Benchmark for Rb2ZrF6 (P-3m1)

### Lattice constant c
| source | value | notes |
|---|---|---|
| vdW-DF-cx | 4.834 Å | calculated |
| vdW-DF2 | 4.858 Å | calculated |
| RPBE | 5.2 Å | calculated |
| PBE0 | 4.874 Å | calculated |
| HSE06 hybrid DFT | 4.875 Å | calculated |
| B3LYP | 4.925 Å | calculated |
| r²SCAN+rVV10 | 4.698 Å | calculated |
| DFT (PBE) | 4.931 Å | calculated |
| HSE06+D3 | 4.749 Å | calculated |
| r2SCAN meta-GGA | 4.768 Å | calculated |
| DFT (PBEsol) | 4.778 Å | calculated |
| DFT-LDA | 4.594 Å | calculated |
| HSEsol | 4.756 Å | calculated |
| BEEF-vdW | 5.004 Å | calculated |
| experiment | 4.82 Å | diffraction |

### Volume
| source | value | notes |
|---|---|---|
| LAK | 16.78 Å³/atom | calculated |
| HSEsol | 17.05 Å³/atom | calculated |
| DFT-LDA | 15.65 Å³/atom | calculated |
| DFT (PBE) | 18.53 Å³/atom | calculated |
| DFT (PBEsol) | 17.11 Å³/atom | calculated |
| PBE+D3 | 17.81 Å³/atom | calculated |
| HSE06 hybrid DFT | 18.1 Å³/atom | calculated |
| r²SCANh | 17.17 Å³/atom | calculated |
| HSE06+D3 | 16.99 Å³/atom | calculated |
| optB86b-vdW | 17.21 Å³/atom | calculated |
| revTPSS | 18.2 Å³/atom | calculated |
| r2SCAN meta-GGA | 17.22 Å³/atom | calculated |
| PBE0 | 18.09 Å³/atom | calculated |
| r²SCAN+U | 17.22 Å³/atom | calculated |
| experiment | 17.60 Å³/atom | diffraction |

### Lattice constant a
| source | value | notes |
|---|---|---|
| DFT (PBEsol) | 6.101 Å | calculated |
| r²SCAN0 | 6.109 Å | calculated |
| DFT-LDA | 5.951 Å | calculated |
| vdW-DF-cx | 6.158 Å | calculated |
| revPBE | 6.426 Å | calculated |
| RPBE | 6.451 Å | calculated |
| rev-vdW-DF2 | 6.134 Å | calculated |
| DFT (PBE) | 6.25 Å | calculated |
| BEEF-vdW | 6.321 Å | calculated |
| r2SCAN meta-GGA | 6.127 Å | calculated |
| PBE+D3 | 6.181 Å | calculated |
| optB86b-vdW | 6.121 Å | calculated |
| HSE06 hybrid DFT | 6.203 Å | calculated |
| PBE0 | 6.21 Å | calculated |
| experiment | 6.16 Å | X-ray diffraction |